DFT results

crystal	symmetry	system	theory	cell volume per atom [A^3/atom]	experiment
WAl2	Cmcm	at 3 GPa	PBEsol	14.7	-
rhombohedral LiSbTe<sub>2</sub>	No. 166	-	rSCAN	28.7	-
tetragonal Zr<sub>2</sub>As	No. 139	8 GPa	HSE06	18.5	-
cubic CaHfF<sub>6</sub>	-	-	r2SCAN	19.2	-
Zr5CN4	P-6m2	-	MACE-MPA-0 (machine-learned potential)	12.6	-
tetragonal ScBiS	No. 129	-	r2SCAN	23.7	-
chalcopyrite CdGeAs<sub>2</sub>	No. 122	-	LDA	24.3	-
hexagonal TiTa<sub>3</sub>N<sub>4</sub>	No. 187	-	LDA	10.2	-
Mg₂LaYZn₄In₂	C222	-	rev-vdW-DF2	21.6	-
6H-SiC	No. 186	-	r2SCAN	10.3	volume = 10.36 Å³/atom (6-layer polytype, diffraction)
Cu8Ag	I4/mmm	-	PBEsol	11.9	-
MoRuAg	I4mm	-	OFR2	15.5	-
LiMgIrSn	F-43m	-	LDA	15.5	-
monoclinic C<sub>6</sub>Br<sub>4</sub>O<sub>6</sub>Ru<sub>2</sub>	No. 12	-	PET-OMat-S+D3(BJ) (machine-learned potential)	20.0	-
trigonal Cd<sub>2</sub>SSe	No. 156	-	PET-MAD-S 1.6 (machine-learned potential)	27.0	-
tetragonal Cu<sub>3</sub>Ir	No. 139	-	PBEsol	12.1	-